DFT results

* Pd8In2Se (P4/mmm, no. 123), [100]–[001] shear strain: +6.75%: LAK density of states within about 0.4 eV of the Fermi level 0.311 states/eV per atom
* ordered Ta0.5Nb0.5C (P-6m2, no. 187), +1.6% biaxial strain parallel to (0001): GGA-PBE (remark: without LO-TO splitting) highest zone-center phonon frequency 680 cm-1
* LiGdO2 (I41/amd): GGA-PBE net magnetic moment 1.75 μB/atom
* PtPd2RuSi4 (Pm, no. 6): SevenNet-l3i5 (machine-learned potential) formation energy -0.61 eV/atom
* CdI2-type PtSe2, +2% biaxial strain parallel to (0001): PBE+D3(BJ) volume 20.1 Å³/atom; vs lab value: unstrained PtSe2 (P-3m1): volume 20.18 Å³/atom (diffraction)
* MgCo2Zn7O10 (P3m1): PBE+U net magnetic moment 0.30 μB/atom
* MoSn3S8 (R-3m, no. 166), under biaxial strain of -3.6% in the (11-20) plane, other dimensions fixed: r²SCAN+rVV10 net magnetic moment 0.17 μB/atom
* Bi2Al4O9 (Pbam), +2% biaxial strain in the (001) plane, other dimensions held: LAK calculated smallest direct gap 3.419 eV
* NbMoSe3Te, 2D form: GGA-PBEsol density of states within about 0.2 eV of the Fermi level 0.703 states/eV per atom
* Ru4GeSi3 (R3), -1.5% biaxial strain in the (0001) plane: r²SCAN lattice constant a 6.585 Å, lattice constant c 8.373 Å, density 8.892 g/cm³, mean distance to the nearest neighbour 2.385 Å, shortest distance from Si to its first shell of neighbours 2.371 Å, longest distance from Si to its first shell of neighbours 3.005 Å
* gamma-GaSe (R3m, no. 160), under biaxial strain of +3% in the (0001) plane, other dimensions fixed: PBE+D3(BJ) energy relative to the unstrained cell 14.16 meV/atom, mean in-plane stress, positive in tension 3.051 GPa
* orthorhombic tridymite (SiO2) (C2221), +1.5% uniaxial strain along [010]: HSE06@PBE calculated band gap 7.41 eV; vs lab value: unstrained SiO2 (amorphous, fused silica): band gap 9.0 eV (298 K)
* PtAgCu2 (R-3m, no. 166), -1.6% [0001] uniaxial strain: PET-OMAD-S (machine-learned potential) energy relative to the unstrained cell 2.207 meV/atom, uniaxial stress, positive in tension -3.192 GPa
* ordered PbS0.25Se0.75 (P4/mmm, no. 123), -3% [001] uniaxial strain: GGA-PBEsol (remark: doubtful) energy relative to the unstrained cell 12.67 meV/atom
* InScO3 (R32, no. 155): TPSS (remark: doubtful) hole mass (harmonic mean over directions) 1.436 m_e
* Pr2CuO4 (I4/mmm, no. 139): SCAN density of states within about 0.2 eV of the Fermi level 0.457 states/eV per atom, spin polarisation near the Fermi level 83.93 %, largest spin moment on one atom 1.753 μB; vs lab value: ordered moment 0.4 μB (for Cu, neutron scattering)
* cubic AgTaO3, fixed KTaO3 cell: GGA-PBEsol calculated smallest direct gap 2.127 eV
* PdNiGe2 (Pmc21, no. 26), -3% biaxial strain parallel to (001): r²SCAN lattice constant a 3.397 Å, lattice constant b 5.891 Å, lattice constant c 5.752 Å, density 8.954 g/cm³, mean distance to the nearest neighbour 2.393 Å, shortest distance from Ge to its first shell of neighbours 2.370 Å
* B27 FeB, FM: DFT-LDA formation energy -0.52 eV/atom; vs lab value: FeB (Pnma): formation enthalpy -17 kcal/mol (298 K)
* Pb2AlNbO6 (P4/mmm): GGA-PBE calculated smallest direct gap 0.934 eV
* NiAgIn (P3m1, no. 156): revPBE formation energy 0.05 eV/atom
* GaAl3N4 (Cm): PET-MAD-S 1.6 (machine-learned potential) formation energy -1.40 eV/atom
* NaAg3Li4S4 (P-43m, no. 215), -1% biaxial strain parallel to (001): DFT-LDA calculated smallest direct gap 1.119 eV
* Cs2Sn2Cl3Br3 (P4mm, no. 99), +0.8% biaxial strain parallel to (110): GGA-PBEsol calculated band gap 0.80 eV; vs lab value: unstrained CsSnCl1.5Br1.5 (alloy, Pm-3m): band gap 2.26 eV (diffuse reflectance)
* Ge3SiO8 (R-3): GGA-PBEsol lowest optical phonon at the zone centre (negative if imaginary) 177.0 cm⁻¹, mean electronic relative permittivity 5.157, long-wavelength refractive index (mean over directions) 2.271
* Mg2Zn2S3Se (P3m1, no. 156): GGA-PBEsol elastic constant C33 111.0 GPa, elastic constant C44 17.61 GPa, Poisson's ratio (Hill average) 0.342, longitudinal speed of sound in a polycrystal 5.265 km/s, transverse speed of sound in a polycrystal 2.581 km/s, elastic Debye temperature 309.5 K
* Li2SrSnS4 (I-42m, no. 121), under 2 GPa: GGA-PBEsol (remark: doubtful) mean electron effective mass 0.75 m_e
* Mn2AsBr (P3m1, no. 156), fixed Mn2PBr cell: DFT-LDA net magnetic moment 0.08 μB/atom
* ordered ZnSe0.5Te0.5 (P1, no. 1): PBE+U (remark: doubtful: it includes the strain energy of another functional's geometry) energy relative to the P3m1 order -4.408 meV/atom
* HfNbO4 (P21): MACE-MPA-0 (machine-learned potential) shear modulus (Hill average) 89.07 GPa, Young's modulus (Hill average) 234.9 GPa, Poisson's ratio (Hill average) 0.319, longitudinal speed of sound in a polycrystal 6.310 km/s, transverse speed of sound in a polycrystal 3.256 km/s, elastic Debye temperature 487.3 K
* BaPbTi2O6 (P4/mmm, no. 123), -2.25% biaxial strain parallel to (001): LAK (remark: doubtful: it includes the strain energy of another functional's geometry) energy relative to the unstrained cell 38.88 meV/atom
* LaGa2 (P6/mmm, no. 191), +1.5% biaxial strain parallel to (0001): PET-OMat-S (machine-learned potential) lowest optical phonon at the zone centre (negative if imaginary) 41.18 cm⁻¹